DFT results

Q: What does r2SCAN give for Hg$_{3}$S$_{2}$Se (R3m, No. 160)?
A: The ρ is 7.580 g cm⁻³, the mean nearest-neighbour (NN) spacing is 2.584 Å, the lattice parameter along the a axis is 4.250 Å, the c-axis lattice parameter is 31.29 Å and the mean distance between the mercury site and the 4 closest atoms is 2.605 Å.

Task: estimate the r2SCAN result for Ba$_{2}$SrY (Cmmm, No. 65).
Answer: ρ 3.699 g cm⁻³, mean nearest-neighbour (NN) spacing 3.883 Å, lattice parameter along the a axis 4.683 Å, b lattice parameter 6.524 Å, c-axis lattice parameter 13.26 Å and mean distance between the yttrium site and the 14 closest atoms 4.187 Å

Task: estimate the r2SCAN result for Na2LiInBrCl5 (P1).
Answer: ρ 2.731 g cm⁻³, mean nearest-neighbour (NN) spacing 2.583 Å, lattice parameter along the a axis 6.654 Å, b lattice parameter 6.664 Å, c-axis lattice parameter 7.611 Å and average nearest-neighbor distance around Br (CN = 4) 2.826 Å

Task: estimate the r2SCAN result for Zr6Sn2O (Fm-3m).
Answer: ρ 7.353 g cm⁻³, mean nearest-neighbour (NN) spacing 2.480 Å, lattice parameter along the a axis 8.977 Å and average distance from the Zr site to the atoms in its nearest-neighbour shell 2.282 Å

Task: estimate the r2SCAN+rVV10 result for CuPbSeTe (Pmn2$_{1}$, No. 31).
Answer: ρ 7.207 g cm⁻³, mean nearest-neighbour (NN) spacing 2.548 Å, lattice parameter along the a axis 4.229 Å, b lattice parameter 10.44 Å, c-axis lattice parameter 4.984 Å and mean distance between the copper site and the 3 closest atoms 2.364 Å

Q: What does r2SCAN give for ZnAl$_{2}$SnN$_{4}$ (I$\bar{4}$2m, No. 121)?
A: The ρ is 5.157 g cm⁻³, the mean nearest-neighbour (NN) spacing is 1.940 Å, the lattice parameter along the a axis is 4.543 Å, the c-axis lattice parameter is 9.177 Å and the mean distance between the tin site and the 4 closest atoms is 2.056 Å.

Q: What does r2SCAN give for Sn5S3Te2 (C2/m)?
A: The ρ is 5.654 g cm⁻³, the mean nearest-neighbour (NN) spacing is 2.832 Å, the lattice parameter along the a axis is 13.91 Å, the b lattice parameter is 4.249 Å, the c-axis lattice parameter is 10.76 Å and the β (conventional cell) is 119.3 deg.

Q: What does r2SCAN give for In$_{2}$AlPSb$_{2}$ (I$\bar{4}$m2, No. 119)?
A: The ρ is 4.908 g cm⁻³, the mean nearest-neighbour (NN) spacing is 2.638 Å, the lattice parameter along the a axis is 4.388 Å, the c-axis lattice parameter is 18.67 Å and the mean distance between the aluminum site and the 4 closest atoms is 2.670 Å.

Q: What does r2SCAN give for Sr2F2ClBr (P4mm)?
A: The ρ is 4.336 g cm⁻³, the mean nearest-neighbour (NN) spacing is 2.720 Å, the lattice parameter along the a axis is 4.167 Å, the c-axis lattice parameter is 7.246 Å and the mean distance between the strontium site and the 4 closest atoms is 2.502 Å.

Task: estimate the r2SCAN result for SrSnWO$_{6}$ (P312, No. 149).
Answer: ρ 6.186 g cm⁻³, mean nearest-neighbour (NN) spacing 2.013 Å, lattice parameter along the a axis 5.340 Å, c-axis lattice parameter 5.284 Å and mean distance between the tungsten site and the 6 closest atoms 1.927 Å

Q: What does r2SCAN give for MgZr2Zn (P4/mmm)?
A: The ρ is 5.668 g cm⁻³, the mean nearest-neighbour (NN) spacing is 3.012 Å, the lattice parameter along the a axis is 4.404 Å, the c-axis lattice parameter is 4.111 Å and the mean distance between the zinc site and the 12 closest atoms is 3.046 Å.

Q: What does PBEsol give for K$_{2}$LiSb (F$\bar{4}$3m, No. 216)?
A: The ρ is 2.916 g cm⁻³, the mean nearest-neighbour (NN) spacing is 3.370 Å, the lattice parameter along the a axis is 7.782 Å and the mean distance between the potassium site and the 8 closest atoms is 3.370 Å.

Task: estimate the r2SCAN result for Zr$_{4}$Co$_{4}$ZnAg (C2/m, No. 12).
Answer: ρ 8.045 g cm⁻³, mean nearest-neighbour (NN) spacing 2.451 Å, lattice parameter along the a axis 8.479 Å, b lattice parameter 5.222 Å, c-axis lattice parameter 8.277 Å and β (conventional cell) 119.3 deg

Task: estimate the r2SCAN result for wurtzite-derived Mg$_{2}$PN$_{3}$.
Answer: ρ 3.122 g cm⁻³, mean nearest-neighbour (NN) spacing 1.780 Å, lattice parameter along the a axis 9.723 Å, b lattice parameter 5.653 Å, c-axis lattice parameter 4.707 Å and mean distance between the phosphorus site and the 4 closest atoms 1.653 Å
Measurements on it find a = 9.759, b = 5.635, c = 4.743 Å (diffraction, on the paper's own axes).

Q: What does r2SCAN give for Ca$_{3}$MgCdAl (I4/mmm, No. 139)?
A: The ρ is 2.808 g cm⁻³, the mean nearest-neighbour (NN) spacing is 3.292 Å, the lattice parameter along the a axis is 5.377 Å, the c-axis lattice parameter is 23.23 Å, the average nearest-neighbor distance around Mg (CN = 14) is 3.555 Å and the average nearest-neighbor distance around Cd (CN = 14) is 3.558 Å.

Task: estimate the r2SCAN result for Cd$_{2}$Zn$_{3}$Se$_{5}$ (I$\bar{4}$m2, No. 119).
Answer: ρ 5.410 g cm⁻³, mean nearest-neighbour (NN) spacing 2.502 Å, lattice parameter along the a axis 4.117 Å, c-axis lattice parameter 29.54 Å and mean distance between the selenium site and the 4 closest atoms 2.536 Å